Calculated properties

Compound, Space group, Case, Functional, Remark, Result, experiment
SnNbHf2S8, "P2/m, #10", -, optB88-vdW, doubtful: it includes the strain energy of another functional's geometry, formation energy -1.3 eV per atom, -
Be5STe4, "Imm2, #44", -, DFT (PBEsol), -, bulk modulus K 65 GPa, -
TaScP2, "P4/mmm, #123", -, r2SCAN meta-GGA, -, volumetric mass density 7.028 g/cm³; avg. NN distance rNN 2.564 angstrom; cell parameter a 3.642 angstrom; lattice parameter c 5.128 angstrom; average Ta-site bond length (6 nearest neighbors) 2.571 angstrom, -
CeSF, "P4/nmm, #129", (001)-plane biaxial strain: +0.75%, DFT (PBEsol), -, magnetization M 0.3 μB per atom, -
Zn2WZr5, "I4/mmm, #139", (110)-plane biaxial strain: -3%, r2SCAN+SOC, -, density of electronic states g(E) within roughly 0.2 eV on either side of the Fermi level 1.050 states/eV per atom; energy relative to the unstrained structure 3.537 meV per atom; mean in-plane normal stress in the tension-positive convention -1.038 GPa, -
SnPu3, "P4mm, #99", -, PET-OMat-S (machine-learned potential), doubtful, average volume per atom 24 Å³ per atom, -
C11H20N2O3, P1, -, r2SCAN+D3(BJ), -, cell parameter a 5.897 angstrom; cell parameter along the b axis 6.874 angstrom; lattice parameter c 7.688 angstrom; volumetric mass density 1.295 g/cm³; avg. NN distance rNN 1.127 angstrom; shortest bond length from H to its first coordination sphere 1.059 angstrom, "a = 6.006, b = 6.878, c = 7.972 Å (single crystal, 298 K, single-crystal X-ray diffraction, on the paper's own axes)"
In3Ti2, "P4/m, #83", -, MN15-L, -, density of electronic states g(E) within roughly 0.2 eV on either side of the Fermi level 0.597 states/eV per atom, -
Pd4Co, "I4/mmm, #139", uud state, DFT (PBEsol), -, magnetization M 0.2 μB per atom, -
SiGe7, "P-4m2, #115", 6 GPa, r2SCAN meta-GGA, -, average volume per atom 21 Å³ per atom, -
Ni4Pt3PdFe6, "P1, #1", -, EAM (force field), -, average volume per atom 12 Å³ per atom, -
B2NSb, -, sheet, DFT-LDA, doubtful: the gap is so narrow that the bands may be crossed or inverted, calculated band-gap energy 0.1 eV, -
MgZn3S3Se, Cm, -, DFT (PBEsol), -, calculated band-gap energy 1.9 eV, -
Mg2V2O7, P-1, +1% uniaxial strain along [010], r2SCAN+rVV10, -, average volume per atom 12 Å³ per atom, unstrained Mg2V2O7 (P-1): volume 12.13 Å³/atom (diffraction)
Se2Br, C2/m, -, rev-vdW-DF2, -, average Br-site bond length (2 nearest neighbors) 2.756 angstrom, -
AgTiHf, "I4mm, #107", -, MACE-MPA-0 (machine-learned potential), -, bulk modulus K 108 GPa, -
Al4CdSbAs3Se, "Pm, #6", (100)-plane biaxial strain: +0.75%, DFT (PBEsol), -, calculated smallest direct gap 0.740 eV, -
AlCu6Ti5, "Immm, #71", -, r2SCAN+rVV10, -, density of electronic states g(E) within roughly 0.4 eV on either side of the Fermi level 0.663 states/eV per atom; spin polarisation of the electronic states near the Fermi level 17.79 %; largest single-site spin moment (m_max) 0.951 μB, -
NbSi7C8, "P3m1, #156", -, DFT-LDA, -, density of electronic states g(E) within roughly 0.4 eV on either side of the Fermi level 0.126 states/eV per atom, -
IrNi5, P-62m, at 16 GPa, AM05, -, calculated band-gap energy 0.0 eV, -
AgAuS, P1, P1 order with 62% unlike pairs, r2SCAN+D3(BJ), -, hole eff. mass (directional harmonic avg.) 0.394 m_0, -
Ti3Si2O, "C2/m, #12", -, r2SCAN+D3(BJ)-ATM, -, density of electronic states g(E) within roughly 0.4 eV on either side of the Fermi level 0.579 states/eV per atom, -
Ni2Fe3, "P-3m1, #164", -, EAM (force field), -, bulk modulus K 111 GPa, "Fe0.60Ni0.40 (alloy, Fm-3m): bulk modulus 129 GPa (paramagnetic-state modulus)"
TlSrO6Br, "P312, #149", constrained to the SrTlO6I lattice, r2SCAN meta-GGA, -, Voigt–Reuss–Hill shear modulus 31.13 GPa; polycrystalline Young's modulus (Hill) 80.87 GPa; elastic stiffness constant C11 151.0 GPa; elastic stiffness constant C12 83.09 GPa; elastic stiffness constant C13 29.91 GPa, -
Lu3ScGe4, Cm, +2% biaxial strain in the (010) plane, HSE06 hybrid DFT, -, calculated band-gap energy 0.0 eV, -
SnCa2O4, "Pbam, #55", "+3% biaxial strain in (001), no Poisson relaxation", HSE06+BSE, -, index of refraction at 589 nm (excitons included) 2.039, -
LaF3, "P63/mmc, #194", -, r2SCAN meta-GGA, -, optical transition energy (median) 12.20 eV, -
Sr2Pt4SnGeSi2, P-4m2, at 8 GPa, r2SCAN meta-GGA, -, average volume per atom 19 Å³ per atom, -
VMoCr2N4, "P-6m2, #187", (0001)-plane biaxial strain: -2.25%, optB86b-vdW, -, density of electronic states g(E) within roughly 0.2 eV on either side of the Fermi level 0.491 states/eV per atom, -
RbBrCl2, "R-3m, #166", (0001)-plane biaxial strain: -1%, DFT-LDA, -, average volume per atom 27 Å³ per atom, -
CdPb4S3Se2, I4/mmm, -, HISS+SOC, -, calculated band-gap energy 0.9 eV, -
SeO3, "Cmcm, #63", -, r2SCANh, -, calculated band-gap energy 3.9 eV, -